First-principles data

- MgNbIrZn (F-43m): r2SCAN meta-GGA shear modulus 65 GPa, Young's modulus 174 GPa
- Zn$_2$CuSc$_3$N (#227), neutral nitrogen monovacancy (V$_{\mathrm{N}}$): r2SCAN meta-GGA energy of a vacancy of the most electronegative element 4.17 eV, change of the net moment by a vacancy 0.00 μB
- Pt$_2$WTa (#119), (1 1 6) slab: r2SCAN meta-GGA (remark: perhaps lowered by a distortion) surface energy 2.34 J/m2
- rhombohedral LaAlO3 (R-3c): HSE06 hybrid DFT theoretical least direct gap 5.36 eV; vs measured: band gap = 5.6 eV (perovskite)
- CsSc13Ti6S32 (P2/m): r²SCAN+rVV10 formation energy -1.92 eV/atom
- Hg$_2$OCl (#2): r²SCAN+rVV10 volume 23.5 Å³/atom; vs measured: Hg2OCl (C2/c): volume = 20.13 Å³/atom (diffraction)
- Cu$_2$KCsTeS (#59), nickel incorporated on the copper sublattice (Ni$_{\mathrm{Cu}}$): r²SCAN, against HSE06's band edges defect's donor level, below the conduction-band bottom 2.08 eV, defect's acceptor level, above the valence-band top 1.82 eV, defect's deepest level, from the nearer band edge 0.65 eV, peak energy of the acceptor's emission 1.52 eV, defect's classical barrier to capture 1.94 eV
- Ni$_3$GeSb (#62): a learned potential, on a structure that the potential relaxed and DFT didn't volume by a learned potential, on a structure that it relaxed and DFT didn't 13.73 Å³ per atom, formation energy by a learned potential, on a structure that it relaxed and DFT didn't -0.321 eV per atom, energy above rivals by a learned potential, on a structure that it relaxed and DFT didn't 28 meV per atom
- Cu$_2$Fe$_7$ (#69): r2SCAN meta-GGA (remark: the magnetic order is undecided) net magnetic moment 0.00 μB/atom
- Au$_2$RhSc$_2$ (#139): r2SCAN meta-GGA theoretical band gap 0.00 eV
- BeZnCdSe$_3$ (#20): DD-r²SCANH with spin-orbit coupling excess of the least direct gap over the band gap by DD-r2SCANH 0.00 eV
- tetragonal magnesium dihydride: HSE06 hybrid DFT theoretical least direct gap 5.78 eV, density 1.45 g/cm³, energy above competing phases -219 meV/atom; vs measured: density = 1.42 g/cm³ (β, rutile, from unit cell)
- BiK$_2$RbSe$_3$ (#198): r²SCAN+rVV10 density 4.27 g/cm³, energy above competing phases -13 meV/atom, cohesive energy 3.04 eV/atom
- AlPtSi (#216): r2SCAN meta-GGA volume 16.2 Å³/atom
- MoW$_2$ZrScC$_5$ (#31): r2SCAN meta-GGA net magnetic moment 0.00 μB/atom
- SnCa$_7$Ge$_8$F$_{48}$ (#146): r2SCAN meta-GGA net magnetic moment 0.00 μB/atom
- SnRhMg$_2$SbO$_8$ (#5): HSE06 hybrid DFT theoretical least direct gap 3.72 eV, density 5.66 g/cm³, energy above competing phases 21 meV/atom
- NiCu$_8$Ca$_7$O$_{16}$ (#25), (0 0 1) slab: r2SCAN meta-GGA (remark: may be polar) surface energy 1.16 J/m2
- GdGa2 (P6/mmm), (11-20) surface: r2SCAN meta-GGA work function 4.22 eV
- Ir$_2$ZnS$_4$ (#12): r2SCAN meta-GGA volume 17.3 Å³/atom
- SrTa$_2$O$_6$ (strontium metatantalate) (#225), ion: Cu, by: interstitial, directions: 1: HSE06 (on a learned potential's structures, which DFT didn't relax again where its forces were small, with any size correction from that potential's own relaxations, and in HSE06's lattice) migration barrier for interstitial Cu along the easiest path, by HSE06 4.16 eV
- MnSi2 (I4/mmm), (101) surface: DFT (PBEsol) work function 4.76 eV
- BiRb$_3$O$_3$ (#198): r2SCAN meta-GGA net magnetic moment 0.00 μB/atom
- PrTi2Al20 (Fd-3m): r2SCAN meta-GGA formation energy -0.24 eV/atom